Simulation summary

Cs2ThCl4I2 [C2/m, #12] by PBEsol -> mean atomic volume 38.1 Å³/atom
In3PAs2 [Pmm2, #25] by HSE06 -> theoretical direct gap E_g,dir 0.660 eV; vs experiment: In3PAs2 (alloy, F-43m): band gap 0.7 eV (0 K, transmission edge and photoluminescence)